| compound | space group | case | experiment | functional | remark | result |
|---|---|---|---|---|---|---|
| cinnabar-type HgSe | - | - | HgSe (F-43m): highest zone-centre phonon 133 cm⁻¹ (90 K, Raman scattering) | rev-vdW-DF2 | without LO-TO splitting | highest zone-center phonon 202 cm⁻¹ |
| GeSSe | - | sheet | - | PBEsol | doubtful | work function 5.9 eV |
| PtNi3Al4 | P4/mmm | +0.8% biaxial strain in the (001) plane | - | PBE | - | volume 13 Å³ per atom |
| InSbPAs | Pmm2 | - | - | PBE | doubtful | mean Fermi velocity 6.172 10⁵ m/s |
| CoPt3Si8 | R-3m | - | - | PBE | - | density of states within about 0.4 eV of the Fermi level 0.188 states/eV per atom |
| Ca2FeO2Cl2 | I4/mmm | - | - | MACE-MPA-0 (machine-learned potential) | - | bulk modulus 78 GPa |
| MoC2 | P6_222 | - | - | PBEsol | - | formation energy 1.1 eV per atom |
| ZrTi3Ge4Si4 | C2 | +0.5% uniaxial strain along [001] | - | PBEsol | - | volume 15 Å³ per atom |
| ZrMn9O15 | Cm | - | - | PBE+U | - | volume 11 Å³ per atom |
| ZrO2 | Pbcn | - | ZrO2 (P21/c): volume 11.70 Å³/atom (diffraction) | PBEsol | - | volume 12 Å³ per atom |
| NiRu | P4/mmm | - | - | LDA | - | volume 12 Å³ per atom |
| Zn2SiO4 | I-42m | - | Zn2SiO4 (willemite, R-3): band gap 5.4 eV | SCAN | - | calculated band gap 3.3 eV |
| Ba2ZrRuO6 | P4/mmm | - | - | PBE | doubtful | largest spin moment on one atom 1.457 μB |
| HgSiNP | P3m1 | - | - | r2SCAN+rVV10 | - | volume 17 Å³ per atom |
| CdCuO2 | R3m | -0.5% uniaxial strain along [0001] | - | WC | - | density of states within about 0.2 eV of the Fermi level 0.768 states/eV per atom; mean Fermi velocity 2.033 10⁵ m/s; largest spin moment on one atom 0.000 μB |
| AlGa2PAs2 | Imm2 | - | - | SCAN | doubtful | electron effective mass 0.35 electron masses |
| ZrTiN2 | P-6m2 | - | - | LDA (VWN) | - | density of states within about 0.2 eV of the Fermi level 0.272 states/eV per atom; mean Fermi velocity 4.251 10⁵ m/s |
| ordered Mg0.25Zn0.75O | P3m1 | +2.4% biaxial strain in the (11-20) plane | - | PBEsol | without LO-TO splitting | highest zone-center phonon 570 cm⁻¹ |
| MnFeCo3Ni3 | R-3m | +1.5% biaxial strain in the (0001) plane | - | MEAM (force field) | - | volume 11 Å³ per atom |
| rock salt GaN | Fm-3m | - | GaN (wurtzite, P63mc): band gap 3.45 eV (298 K) | LDA (VWN) | - | calculated band gap 0.4 eV |
| ordered KTa0.5Nb0.5O3 | Amm2 | +0.75% biaxial strain in the (001) plane | - | PBEsol | without LO-TO splitting | highest zone-center phonon 861 cm⁻¹ |
| ordered Ba2AsCl0.2Br0.8 | R-3m | - | - | PBEsol | - | volume 37 Å³ per atom |
| IrCoSi2 | Pmc2_1 | - | - | MACE-MPA-0 (machine-learned potential) | without LO-TO splitting | highest zone-center phonon 412 cm⁻¹ |
| kotulskite (PdTe) | - | - | - | r²SCAN | - | lowest optical phonon at the zone centre (negative if imaginary) 72.99 cm⁻¹ |